Simulation summary

Calculations on Y2TiCoO6 [Fm-3m] with SevenNet-l3i5 (machine-learned potential) (remark: without LO-TO splitting) yield a highest phonon wavenumber at q = 0 (without LO–TO splitting) of 741 cm⁻¹. Calculations on zincblende InAs (biaxial ε∥ = -1.6%, (001) plane) with GFN1-xTB (tight binding) (remark: without LO-TO splitting) yield a highest phonon wavenumber at q = 0 (without LO–TO splitting) of 234 cm⁻¹. In experiments on unstrained InAs (zinc blende, F-43m), the highest zone-centre phonon is 218.7 cm⁻¹ (300 K, micro-Raman backscattering). With GFN1-xTB (tight binding), we obtain for AlB₅As₆ [P6̄2m, hexagonal] (remark: without LO-TO splitting) a highest phonon wavenumber at q = 0 (without LO–TO splitting) of 891 cm⁻¹. Calculations on SrCeO₃ [P3m1, trigonal] ((0001) biaxial strain, ε∥ = -4.5%, ε⊥ = 0) with PBE (remark: without LO-TO splitting) yield a highest phonon wavenumber at q = 0 (without LO–TO splitting) of 523 cm⁻¹. With PET-OMat-S (machine-learned potential), we obtain for RuCoAl₂ [Fm3̄m, cubic] (under uniaxial strain of -0.8% in the [111] direction) (remark: without LO-TO splitting) a highest phonon wavenumber at q = 0 (without LO–TO splitting) of 348 cm⁻¹. With PBEsol+U, we obtain for MgZnSeTe [Pmm2, orthorhombic] ((001) biaxial strain, ε∥ = +1.5%, ε⊥ = 0) (remark: without LO-TO splitting) a highest phonon wavenumber at q = 0 (without LO–TO splitting) of 273 cm⁻¹. With PET-OMat-S (machine-learned potential), we obtain for In₄Al₂As₃Sb₃ [P3m1, trigonal] (remark: without LO-TO splitting) a highest phonon wavenumber at q = 0 (without LO–TO splitting) of 343 cm⁻¹. With PET-MAD-S 1.6 (machine-learned potential), we obtain for AlB2-type YB₂ [P6/mmm, hexagonal] ([112̄0] axis strained by -3%, remaining dimensions unchanged) (remark: without LO-TO splitting) a highest phonon wavenumber at q = 0 (without LO–TO splitting) of 653 cm⁻¹. With r²SCAN, we obtain for cubic BaTiO₃ [Pm3̄m, cubic] (remark: without LO-TO splitting) a highest phonon wavenumber at q = 0 (without LO–TO splitting) of 470 cm⁻¹. In the lab, BaTiO3 (P4mm) shows a highest zone-centre phonon of 515 cm⁻¹ (single crystal, Raman). With PBEsol, we obtain for Na3As [P63/mmc] (remark: without LO-TO splitting) a highest phonon wavenumber at q = 0 (without LO–TO splitting) of 212 cm⁻¹. Calculations on ThNi2Ge2 [I4/mmm] (+1.5% biaxial strain in the (001) plane) with r²SCAN (remark: without LO-TO splitting) yield a highest phonon wavenumber at q = 0 (without LO–TO splitting) of 239 cm⁻¹. With PBEsol, we obtain for δ-TiH2 [Fm-3m] (remark: without LO-TO splitting) a highest phonon wavenumber at q = 0 (without LO–TO splitting) of 1320 cm⁻¹.